DFT results

[PBEsol] LaScTa2O8 (space group Cm), +1% [100] uniaxial strain: lattice constant a = 15.11 Å, lattice constant b = 3.888 Å, lattice constant c = 5.476 Å, density = 6.971 g/cm³, mean distance to the nearest neighbour = 1.982 Å, shortest distance from Ta to its first shell of neighbours = 1.836 Å
[r²SCAN] rock-salt LaS (space group Fm-3m): density of states within about 0.2 eV of the Fermi level = 0.545 states/eV per atom, mean Fermi velocity = 7.352 10⁵ m/s
[PBEsol] Ga2AlP3 (space group Imm2), +6.75% shear deformation between [001] and [100] (remark: doubtful: it includes the strain energy of another functional's geometry): energy relative to the unstrained cell = 17.99 meV/atom
[PBE] TaSi3C4 (space group Cm), +1.5% biaxial strain in the (100) plane: longest distance from Ta to its first shell of neighbours = 2.722 Å, strain normal to the (100) plane = -0.957 %
[PBEsol+U] MgMnSeTe (space group Pmm2) (remark: not the ground state): volume = 29.2 Å³ per atom
[HSE06] Y3Sc2GaN6 (space group P3m1): calculated smallest direct gap = 1.915 eV
[r²SCAN] HfWTi2Si4 (space group Pm), biaxial ε_∥ = +3%, (010) plane: density of states within about 0.2 eV of the Fermi level = 0.483 states/eV per atom, mean in-plane stress, positive in tension = 7.336 GPa
[PET-OMAD-S (machine-learned potential)] NbSnC2 (space group R3m): energy of formation = 0.54 eV per atom
[PBE] SnC4 (space group R3m): volume = 9.5 Å³ per atom
[PET-OMat-S (machine-learned potential)] YNi2Ga2C (space group I4/mmm): volume = 15.3 Å³ per atom
[PBE] Ir2P (space group Fm-3m): density = 15.80 g/cm³, mean distance to the nearest neighbour = 2.420 Å, lattice constant a = 5.590 Å, mean distance from the Ir site to its 4 nearest neighbours = 2.420 Å [expt.: density = 16.163 g/cm³ (x-ray), a = 5.543 Å (C1, powder, X-ray diffraction)]
[LDA] ordered Zr0.75Ti0.25O2 (space group P-43m): energy of formation = -3.73 eV per atom
[LDA] ordered Sn0.2Si0.8C (space group R3m): calculated band gap = 0.37 eV
[HSE06] LuAlO3 (space group R3m): calculated band gap = 5.33 eV
[SevenNet-l3i5 (machine-learned potential)] HfGeSi2O8 (space group I-4m2) (remark: without LO-TO splitting): top optical phonon = 1045 cm⁻¹
[r²SCAN] MgHgCd3S5 (space group R3m): mean electron mass = 0.15 electron masses
[RPBE] Mo2Ta2TiSe10 (space group P3m1): density of states within about 0.4 eV of the Fermi level = 0.475 states/eV per atom
[GW (G0W0 from LDA)] zinc-blende CdTe (space group F-43m), -2.4% biaxial strain in the (001) plane: calculated smallest direct gap = 1.140 eV [expt.: unstrained CdTe (zincblende, F-43m): band gap = 1.56 eV (300 K)]
[LDA] Rb4TiSe4 (space group P-43m) (remark: without LO-TO splitting): top optical phonon = 341 cm⁻¹
[r²SCAN] BaFe2P2 (space group I4/mmm): volume = 17.9 Å³ per atom [expt.: volume = 18.35 Å³/atom (diffraction)]
[PBE] cubic SrF2, biaxial ε_∥ = +0.5%, (110) plane (remark: without LO-TO splitting): top optical phonon = 270 cm⁻¹ [expt.: unstrained SrF2 (fluorite, Fm-3m): highest zone-centre phonon = 383 cm⁻¹ (300 K)]
[GFN1-xTB (tight binding)] In2PAs (space group Cm): volume = 27.3 Å³ per atom
[PBE+SOC] ordered Sn0.6Ge0.3Si0.1 (space group R3m), biaxial ε_∥ = +1.6%, (0001) plane: calculated band gap = 0.00 eV
[PBEsol] BiScO3 (space group R3c), under 5 GPa: calculated smallest direct gap = 3.091 eV
[PBE] Hf5CN4 (space group R-3m), biaxial ε_∥ = +1.5%, (0001) plane: lattice constant a = 3.273 Å, lattice constant c = 39.04 Å, density = 13.21 g/cm³, mean distance to the nearest neighbour = 2.282 Å, shortest distance from Hf to its first shell of neighbours = 2.274 Å, longest distance from Hf to its first shell of neighbours = 2.337 Å
[PET-MAD-S 1.6 (machine-learned potential)] SnCSi (space group P3m1): lowest optical phonon at the zone centre (negative if imaginary) = 77.84 cm⁻¹
[PBE] infinite-layer CaCoO2 (space group P4/mmm): volume = 11.7 Å³ per atom
[PBEsol] Ba2CaTeO6 (space group Fm-3m), at 12 GPa (remark: doubtful): hole mass (harmonic mean over directions) = 1.341 m_e
[HSE06@PBE] zinc-blende GaP (space group F-43m), +1.2% biaxial strain in the (001) plane: calculated smallest direct gap = 2.235 eV [expt.: unstrained GaP (F-43m): smallest direct gap = 2.78 eV (298 K, at zone centre)]
[MACE-MPA-0 (machine-learned potential)] Zr2Si3C3Sn2 (space group R3m): lowest optical phonon at the zone centre (negative if imaginary) = -47.46 cm⁻¹
[LDA] ordered GeS0.125Se0.875 (space group Cm): mean electron mass = 0.23 electron masses
[EAM (force field)] MgPb (space group Pmma), +3% biaxial strain in (001), no Poisson relaxation (remark: doubtful: it relaxed to a cell whose proportions differ from the given one's by over 8%; without LO-TO splitting): top optical phonon = 165 cm⁻¹